Calculated properties

compound & symmetry & system & functional & remark & result & experiment \\
\hline
LaLuCu2O2Se2 & P4mm & - & MACE-MPA-0 (machine-learned potential) & - & elastic constant C11 134.7 GPa; elastic constant C12 24.34 GPa; elastic constant C13 34.81 GPa; elastic constant C33 73.07 GPa; elastic constant C44 -61.83 GPa & - \\
CrFeCoGaC & Pmmm & - & r²SCAN & - & net magnetic moment μ 0.92 Bohr magnetons per atom & - \\
Si₄C₃Ge & P-43m & -3% biaxial strain in the (001) plane & MS-PBEl & doubtful: the k-mesh, or the interpolation on it, may be too coarse & electronic density of states near the Fermi level (within about 0.2 eV) 0.138 states/eV per atom & - \\
ordered Zr₁.₅Ti₀.₅N & Amm2 & - & GGA-PBEsol & - & isotropic aggregate V_P 7.132 km s⁻¹; shear sound speed (polycrystalline) 4.007 km s⁻¹; Debye temperature from elastic wave velocities 540.8 K & - \\
HfTe & P-6m2 & at 8 GPa & rev-vdW-DF2 & - & electronic density of states near the Fermi level (within about 0.2 eV) 0.113 states/eV per atom & - \\
Zn₂GeTe₄ & I-42m & - & r²SCAN+D3(BJ)-ATM & - & average volume per atom 30.4 Å³/atom & - \\
Ba3Sc2Cu2O5Se2 & I4/mmm & on the lattice of Ba3Sc2Cu2O5S2 & r²SCAN & - & lowest q = 0 optical phonon frequency ν_opt (minus sign if imaginary) 27.13 cm⁻¹ & - \\
BaMoRuAs2 & I-4m2 & - & SevenNet-0 (machine-learned potential) & without LO-TO splitting & highest-frequency Γ mode without LO–TO splitting 190 cm⁻¹ & - \\
CdIn₂SiO₆ & R3 & - & MACE-MPA-0+D3(BJ) (machine-learned potential) & without LO-TO splitting & highest-frequency Γ mode without LO–TO splitting 686 cm⁻¹ & - \\
Mg₂LiNi & P4/mmm & on the lattice of Mg2PdNi & TPSS & - & electronic density of states near the Fermi level (within about 0.2 eV) 0.467 states/eV per atom; largest atomic spin magnetic moment 0.000 μ_B & - \\
ordered CdS₀.₇₅Se₀.₂₅ & P-4m2 & - & r²SCAN & - & lowest q = 0 optical phonon frequency ν_opt (minus sign if imaginary) 40.39 cm⁻¹; average electronic part of the relative permittivity 5.753; static refractive index n(0) averaged over directions 2.398 & CdS0.75Se0.25 (alloy, P63mc): refractive index = 2.32 (film, transmission) \\
V₂AlZn₅ & C222 & - & v2-sregTM & - & electronic density of states near the Fermi level (within about 0.2 eV) 0.460 states/eV per atom; spin polarization P close to the Fermi level -71.19 %; largest atomic spin magnetic moment 1.981 μ_B & - \\